First-principles data

Ca<sub>2</sub>YAgS<sub>4</sub> (P2/m, no. 10) by r²SCAN => elastic tensor component C<sub>44</sub> 30.6 GPa, elastic tensor component C<sub>55</sub> 34.3 GPa, elastic tensor component C<sub>66</sub> 38.3 GPa, elastic tensor component C<sub>15</sub> -7.8 GPa, elastic tensor component C<sub>25</sub> 2.9 GPa, elastic tensor component C<sub>35</sub> -0.3 GPa
Pt<sub>9</sub>ZnSn<sub>2</sub> (P4/mmm, no. 123) by r²SCAN => E<sub>form</sub> -0.39 eV atom⁻¹
Y<sub>2</sub>ZnGe (P2<sub>1</sub>/m, no. 11) by r²SCAN => elastic tensor component C<sub>44</sub> 70.3 GPa, elastic tensor component C<sub>55</sub> 38.2 GPa, elastic tensor component C<sub>66</sub> 53.9 GPa, elastic tensor component C<sub>15</sub> -2.7 GPa, elastic tensor component C<sub>25</sub> 5.1 GPa, elastic tensor component C<sub>35</sub> -10.0 GPa
RbZnNpS3 (Cmcm) by r2SCAN+rVV10 => principal component of the electric field gradient at the rubidium site 1.04 ×10²¹ V/m², EFG asymmetry parameter η at the Rb site 0.88, absolute value of the nuclear quadrupole coupling constant of rubidium 3.35 MHz, position of the highest-frequency peak in the rubidium NQR spectrum 1.88 MHz, principal component of the electric field gradient at the zinc site -5.09 ×10²¹ V/m², EFG asymmetry parameter η at the Zn site 0.17
Zr<sub>4</sub>FePt (I422, no. 97) by r²SCAN => intraband plasma frequency 2.33 eV, root mean square (RMS) electron velocity on the Fermi surface 2.06 ×10⁵ m/s, figure of merit ρ<sub>0λ</sub> 20.8 ×10⁻¹⁶ Ω m², ω<sub>p</sub>,min 2.11 eV, largest principal value of ω<sub>p</sub> 2.71 eV, electrical resistivity times electron mean free path (ρ·λ) for transport along the best axis 15.7 ×10⁻¹⁶ Ω m²
Ce<sub>3</sub>NbO<sub>7</sub> (Cmcm, no. 63) by r2SCAN+U => mean atomic volume 14.8 Å³ per atom
PtS2 (P63mc) by HSE => calculated minimum vertical gap between the valence and conduction bands 1.91 eV, calculated E<sub>g</sub>^SOC 1.63 eV, calculated E<sub>g</sub>^dir (with SOC) 1.95 eV; vs expt.: PtS2 (P-3m1): band gap 0.7 eV (powder, quoted from Hulliger)
SrO<sub>2</sub> (C2/c, no. 15) by r²SCAN => 2p orbital population per O atom (occupied states) 4.7, oxygen 2p band centre (filled states only, valence band top at zero) -2.83 eV
Br<sub>8</sub>In<sub>2</sub>PbU (P-1) by r2SCAN+U => convex hull distance ΔE<sub>hull</sub> 61 meV per atom, calculated density 4.67 g/cc
RaSrBiAt (R3m, no. 160) by r2SCAN+rVV10 => convex hull distance ΔE<sub>hull</sub> 18 meV per atom, calculated density 6.53 g/cc, energy of formation including the spin-orbit interaction -1.310 eV atom⁻¹
Ba<sub>2</sub>MoO<sub>5</sub> (I4mm, no. 107) by HSE => calculated minimum vertical gap between the valence and conduction bands 4.58 eV, calculated E<sub>g</sub>^SOC 4.49 eV
Zr<sub>2</sub>SnSiTe<sub>2</sub> (P-4m2, no. 115), recoil-free γ-ray resonance absorption by tin-119 by r²SCAN => Sn isomer shift relative to CaSnO<sub>3</sub> or SnO<sub>2</sub> 1.77 mm/s, QS(Sn) 1.88 mm/s, principal component of the electric field gradient at the tin site -22.6 ×10²¹ V/m², EFG asymmetry parameter η at the Sn site 0.00
NaMn(AsO<sub>4</sub>)(CO<sub>3</sub>) (P2<sub>1</sub>, no. 4) by r2SCAN+U => ⟨V<sub>Bader</sub>⟩(Na) 9.4 Å³, ⟨V<sub>Bader</sub>⟩(Mn) 6.9 Å³, ⟨V<sub>Bader</sub>⟩(C) 3.4 Å³, ⟨V<sub>Bader</sub>⟩(As) 7.7 Å³, ⟨V<sub>Bader</sub>⟩(O) 16.1 Å³
LaPd12Bi3 (P4/mmm) by r²SCAN => E<sub>form</sub> -0.36 eV atom⁻¹
Ca<sub>2</sub>PdAuAl<sub>4</sub> (Amm2, no. 38) by r²SCAN => mean atomic volume 20.1 Å³ per atom
MgHg<sub>2</sub>Te<sub>3</sub> (Cc, no. 9) by r2SCAN+rVV10 => principal component of the electric field gradient at the magnesium site -0.126 ×10²¹ V/m², EFG asymmetry parameter η at the Mg site 0.60, absolute value of the nuclear quadrupole coupling constant of magnesium 0.607 MHz, position of the highest-frequency peak in the magnesium NQR spectrum 0.171 MHz